Computed values

| formula | symmetry | measured | method | result |
|---|---|---|---|---|
| PtBiSb | P2₁3, No. 198 | - | DFT-r2SCAN | ΔEf -0.39 eV atom⁻¹ |
| Cs2Cu2CdBr6 | C2/m | - | r2SCAN+rVV10 | electron occupation of the 4p subshell per bromine atom 5.6; centre of gravity of the occupied Br 4p states with respect to the top of the valence band -2.94 eV |
| Cr(SO₄)₂ | P1, No. 1 | - | r2SCAN+U | incompressibility 46 GPa |
| Zr₅In₃S | P6₃/mcm, No. 193 | - | DFT-r2SCAN | ΔEf -0.77 eV atom⁻¹ |
| Ac₂Au₃Al₄Ge | P4̄m2, No. 115 | - | DFT-r2SCAN | theoretical energy gap 0.00 eV |
| Zr₂NbCu | P4/mmm, No. 123 | - | DFT-r2SCAN | theoretical energy gap 0.00 eV |
| TiVO₄ | C222₁, No. 20 | - | r2SCAN+U | magnitude of CQ(V) 5.25 MHz; frequency of the uppermost V NQR line 1.09 MHz |
| HfVO₄ | C2/m, No. 12 | - | DFT-HSE06 | max abs(m) in V atomic spheres 0.73 μ_B |
| CsCuZrSeS2 | Cmcm | - | r2SCAN+rVV10 | mean Bader effective charge QB of Cs 0.81 e; mean Bader effective charge QB of Cu 0.40 e; mean Bader effective charge QB of Zr 2.13 e; mean Bader effective charge QB of Se -1.01 e; mean Bader effective charge QB of S -1.16 e |
| PaP2S6 | P42/m | - | DFT-HSE06 | theoretical lowest direct bandgap 2.34 eV |
| Zr2IrGe | P21/m | - | DFT-r2SCAN | ωp 3.85 eV; Fermi-surface rms average of vF 3.59 ×10⁵ m/s; ρ0λ product 13.6 ×10⁻¹⁶ Ω m²; ωp,min 3.14 eV; largest intraband plasma frequency 4.34 eV; ρ0λ along the best axis 12.2 ×10⁻¹⁶ Ω m² |
| K₃PaSi₂O₈ | P3̄m1, No. 164 | - | DFT-r2SCAN | E_hull 39 meV per atom; energy of cohesion 5.85 eV atom⁻¹; crystallographic density Dx 3.91 g cm⁻³; formation energy per atom including spin-orbit coupling -2.933 eV atom⁻¹ |
| CoTiO₃ | R3̄, No. 148 | ordered moment = 3.08 μB (ilmenite, for Co, 1.5 K, neutron powder diffraction) | r2SCAN+U | largest sphere-integrated spin magnetic moment 2.59 μ_B |
| Sn2Sb2Te4S | P-3m1 | - | r2SCAN+rVV10 | effective mass of electrons 0.17 m_e |
| Cs3SrCr2Cl9 | C2 | - | r2SCAN+U+rVV10 shifted to the HSE06 gap | refractive index (589 nm, 33° from c) 1.80; b-axis refractive index at 589 nm 1.86; real part of the refractive index at 589 nm with the electric field 31° off the a axis 1.88 |
| ZrPd₅ | C2/m, No. 12 | - | DFT-r2SCAN | modulus of rigidity 66.4 GPa; Young's modulus E 178 GPa; Poisson's ratio 0.34; crystallographic density Dx 11 g cm⁻³; B 181 GPa; AU 0.76 |
| Ca₂Rh₅AlP₂ | P4/mbm, No. 127 | - | DFT-r2SCAN | reflectivity (450 nm) 46 %; reflectivity (550 nm) 52 %; reflectivity (633 nm) 50 %; reflectivity (650 nm) 51 % |
| NbWSe₄ | P6̄m2, No. 187 | - | r2SCAN+rVV10 | electric field gradient Vzz at Nb -7.57 ×10²¹ V/m²; niobium electric field gradient (EFG) asymmetry parameter 0.03; magnitude of CQ(Nb) 58.5 MHz; frequency of the uppermost Nb NQR line 9.76 MHz; electric field gradient Vzz at W -19.2 ×10²¹ V/m²; tungsten electric field gradient (EFG) asymmetry parameter 0.00 |
| EuAs₂O₆ | P3̄1m, No. 162 | - | DFT-r2SCAN | DOS(EF) 0.25 per eV per atom |
| Ta₄SnGeC₂ | P6̄m2, No. 187 | - | DFT-r2SCAN | minimum Ta–C interatomic distance 2.19 Å; minimum Ta–Ge interatomic distance 2.69 Å; minimum Ta–Sn interatomic distance 2.95 Å |
| Rb₃Li₂NpCl₉ | P3̄m1, No. 164 | - | r2SCAN+U | theoretical lowest direct bandgap 2.07 eV; theoretical Eg^SOC 2.03 eV |
| MoRhSi | Pnma, No. 62 | - | DFT-r2SCAN | elastic stiffness constant C44 120 GPa; elastic stiffness constant C55 122 GPa; elastic stiffness constant C66 167 GPa |
| Ni₃Pt₄Si | I4/mmm, No. 139 | - | DFT-r2SCAN | magnetic moment 0.39 μB/atom |
| YMnNi₂ | R3̄m, No. 166 | - | DFT-r2SCAN | minimum Mn–Ni interatomic distance 2.42 Å; minimum Y–Ni interatomic distance 2.76 Å |